First-principles data

At the GGA-PBE level, wurtzite beryllium selenide shows a computed E_g (direct) of 3.947 eV. Experiment gives BeSe (zincblende, F-43m) a smallest direct gap of 5.5 eV (direct gap at zone centre).
At the GGA-PBE level, Ti5ZrN6 (space group C2/m) (uniaxially strained by +2.4% along [010]) shows a DOS near E_F (about ±0.4 eV) of 0.403 states/eV per atom.
At the PET-OMat-S (machine-learned potential) level, SnPbTe2 (space group R-3m) (remark: without LO-TO splitting) shows an ω_max(Γ) of 104 1/cm. As measured, Pb0.5Sn0.5Te (alloy, cubic rocksalt, Fm-3m) has a highest zone-centre phonon of 41.13 cm⁻¹ (300 K, inelastic neutron scattering).
According to PET-OMat-S (machine-learned potential), NbZr2HfO8 (space group P-4m2) has a C44 of 12.16 GPa.
According to GGA-PBE, ordered Ge0.5Sn2.5N4 (space group Pm) has a mean distance between the tin site and the 4 closest atoms of 2.056 angstrom.
According to SCAN, hexagonal niobium diboride ([1-100] axis strained by +1.5%, remaining dimensions unchanged) has a DOS near E_F (about ±0.2 eV) of 0.335 states/eV per atom, a mean Fermi velocity ⟨v_F⟩ of 8.281 10⁵ m/s, a strain energy per atom of 3.966 meV/atom and a tension-positive uniaxial stress of 8.846 GPa.
According to GGA-PBEsol, a two-dimensional (2D) nanosheet of ordered TiCl1.5Br1.5 (biaxial strain ε_∥ = +1%) (remark: doubtful) has an EA of 5.04 eV.
At the GGA-PBE level, CoAgAl (space group I4mm) (+1.6% uniaxial strain along [001]) shows an average lateral strain of -0.587 %.
According to MACE-MPA-0 (machine-learned potential), YScLa2O6 (space group P2_1/c) has a VRH shear modulus G of 66.51 GPa and an isotropic Young's modulus in the Voigt–Reuss–Hill (VRH) scheme of 173.2 GPa.
At the PBE+U level, Ni3Rb2Ge5O14 (space group P-1) shows a maximum local spin moment of 1.790 μB.
At the GGA-PBEsol level, gallium dichloride (GaCl2) (space group Pnna) (+3% biaxial strain parallel to (001)) shows a mean atomic volume of 27.8 Å^3/atom. In the lab, unstrained GaCl2 (Pnna) shows a volume of 27.92 Å³/atom (diffraction).
According to HSE06@PBE, Li2CaGeO4 (space group I-42m) (-1.5% biaxial strain in the (001) plane, other dimensions held) has a computed E_g (direct) of 6.390 eV.